First-principles data

hybrid DFT (HSE06) predicts that rhombohedral HgCd3Te4 (R3m, #160) has a computed band gap of 0.94 eV. When Cd0.75Hg0.25Te (alloy, F-43m) is measured, the optical gap is 1.03 eV (film, electrodeposited, annealed at 300 C, optical absorption). PBEsol+DMFT predicts that tetragonal PdNi2Co (P4/mmm, #123) has a computed band gap of 0.00 eV. hybrid DFT (HSE06) gives M'-type yttrium orthotantalate a computed band gap of 5.63 eV. Experiment gives it an optical gap of 5.1 eV (at an unstated temperature, from absorption and luminescence, on a powder). DFT (r2SCAN) predicts that Nb3WSe6 (R3) has a computed band gap of 0.00 eV. DFT-PBEsol predicts that rock-salt YN (Fm-3m) (+0.8% biaxial strain in the (110) plane) (remark: doubtful: the gap is so narrow that the bands may be crossed or inverted) has a computed band gap of 0.06 eV. Measurements on unstrained YN (Fm-3m) find a band gap of 1.5 eV. hybrid DFT (HSE06) gives monoclinic AlGaBP3 (Cm, #8) a computed band gap of 1.58 eV. HSEsol predicts that hexagonal CaBaSi4 (P6/mmm, #191) has a computed band gap of 0.00 eV. hybrid DFT (HSE06) gives Ti3NbCu2 (P4/mmm) a computed band gap of 0.00 eV. hybrid DFT (HSE06) gives tetragonal Sc3Ga2N5 (I4/mmm, #139) (in the unit cell of Ga2Al3N5) a computed band gap of 0.96 eV. HISS+SOC predicts that ZnO (Pm-3m) (remark: doubtful) has a computed band gap of 1.79 eV. Experiment gives ZnO (P63mc) a band gap of 3.3 eV (298 K). M06-SX predicts that hematite (diiron trioxide) has a computed band gap of 3.17 eV. In experiments on Fe2O3 (R-3c), the band gap is 2.1 eV (300 K). SCAN gives orthorhombic InGa3As2Bi2 (Pmm2, #25) a computed band gap of 0.00 eV.